DFT results

[DFT-r2SCAN] layered perovskite Sr2MoO4 (space group I4/mmm): theoretical density = 5.652 g cm⁻³, average nearest-neighbour interatomic distance = 2.135 Å, lattice parameter a = 3.899 Å, c-axis lattice parameter = 12.96 Å, average nearest-neighbor distance at the 6-coordinate Mo site = 2.004 Å [expt.: a = 3.917, c = 12.859 Å (K2NiF4 type, tetragonal, powder X-ray diffraction)]
[DFT-r2SCAN] Ga3 Se2 (space group R-3m): theoretical density = 5.790 g cm⁻³, average nearest-neighbour interatomic distance = 2.698 Å, lattice parameter a = 3.842 Å, c-axis lattice parameter = 24.71 Å, average nearest-neighbor distance at the 6-coordinate Ga site = 2.777 Å
[HSE06+D3] Ga2O2ClBr (space group Pmm2): theoretical density = 4.609 g cm⁻³, average nearest-neighbour interatomic distance = 2.092 Å, lattice parameter a = 3.318 Å, cell length b = 3.714 Å, c-axis lattice parameter = 8.384 Å, mean first-shell distance at the Ga site = 2.080 Å
[DFT-r2SCAN] As1 Hf4 Ni1 (space group P4/mcc): theoretical density = 12.67 g cm⁻³, average nearest-neighbour interatomic distance = 2.697 Å, lattice parameter a = 6.435 Å, c-axis lattice parameter = 5.366 Å, average nearest-neighbor distance at the 10-coordinate As site = 2.799 Å
[DFT-PBEsol] Be1 Si1 Sr1 (space group Pnma): theoretical density = 3.173 g cm⁻³, average nearest-neighbour interatomic distance = 2.506 Å, lattice parameter a = 7.338 Å, cell length b = 3.849 Å, c-axis lattice parameter = 9.244 Å, average nearest-neighbor distance at the 4-coordinate Be site = 2.272 Å
[DFT-r2SCAN] fluorite-type NiSi2, biaxial ε_∥ = -1.5%, (001) plane: theoretical density = 4.934 g cm⁻³, average nearest-neighbour interatomic distance = 2.325 Å, shortest Ni–neighbor distance in the first coordination shell = 2.325 Å, longest center-to-vertex distance in the Ni coordination polyhedron = 2.325 Å, out-of-plane strain normal to (001) = 2.159 % [expt.: unstrained NiSi2 (Fm-3m): density 4.93 g/cm³]
[DFT-PBEsol] Fe1 Nd3 Sn1 (space group Pm-3m) (remark: doubtful): theoretical density = 8.096 g cm⁻³, average nearest-neighbour interatomic distance = 2.704 Å, lattice parameter a = 4.994 Å, average nearest-neighbor distance at the 2-coordinate Nd site = 2.497 Å
[DFT-PBEsol] Ir6 Mn1 Ru1 (space group P4/mmm): theoretical density = 19.84 g cm⁻³, average nearest-neighbour interatomic distance = 2.684 Å, lattice parameter a = 3.796 Å, c-axis lattice parameter = 7.604 Å, average nearest-neighbor distance at the 12-coordinate Mn site = 2.684 Å
[DFT-r2SCAN] Ga1 Pd4 Pt4 (space group I4/mmm): theoretical density = 15.81 g cm⁻³, average nearest-neighbour interatomic distance = 2.732 Å, lattice parameter a = 8.306 Å, c-axis lattice parameter = 3.883 Å, average nearest-neighbor distance at the 12-coordinate Pd site = 2.758 Å
[DFT-PBEsol] Pb1 S3 Sn1 Zn1 (space group P3m1): theoretical density = 6.217 g cm⁻³, average nearest-neighbour interatomic distance = 2.689 Å, lattice parameter a = 3.907 Å, c-axis lattice parameter = 9.851 Å, average nearest-neighbor distance at the 6-coordinate Zn site = 2.619 Å
[r2SCAN+D3(BJ)] C7H5BrTe2 (space group P21): theoretical density = 3.175 g cm⁻³, average nearest-neighbour interatomic distance = 1.364 Å, lattice parameter a = 4.145 Å, cell length b = 6.393 Å, c-axis lattice parameter = 16.78 Å, lattice parameter β (conventional cell) = 93.66 °
[DFT-HSE06] Mg2 Se4 Sn1 (space group Cmc21): theoretical density = 4.832 g cm⁻³, average nearest-neighbour interatomic distance = 2.643 Å, lattice parameter a = 3.895 Å, cell length b = 13.01 Å, c-axis lattice parameter = 13.11 Å, mean first-shell distance at the Se site = 2.719 Å
[DFT-r2SCAN] Cu1 V1 (space group P4/mmm): theoretical density = 7.726 g cm⁻³, lattice parameter a = 2.492 Å, average nearest-neighbor distance at the 12-coordinate Cu site = 2.598 Å
[DFT-r2SCAN] Al8 As4 N3 Sb1 (space group P3m1): theoretical density = 3.842 g cm⁻³, average nearest-neighbour interatomic distance = 2.152 Å, lattice parameter a = 3.707 Å, c-axis lattice parameter = 24.67 Å
[DFT-r2SCAN] Cd2 N1 (space group Pbcn): theoretical density = 7.830 g cm⁻³, average nearest-neighbour interatomic distance = 2.340 Å, lattice parameter a = 5.240 Å, cell length b = 6.621 Å, c-axis lattice parameter = 5.840 Å, average nearest-neighbor distance at the 3-coordinate Cd site = 2.344 Å
[DFT-r2SCAN] α-Cr, biaxial ε_∥ = -1%, (001) plane: theoretical density = 7.809 g cm⁻³, average nearest-neighbour interatomic distance = 2.431 Å, shortest Cr–neighbor distance in the first coordination shell = 2.431 Å, longest center-to-vertex distance in the Cr coordination polyhedron = 2.431 Å, out-of-plane strain normal to (001) = 0.602 % [expt.: unstrained Cr (bcc, Im-3m): density 7.2 g/cm³]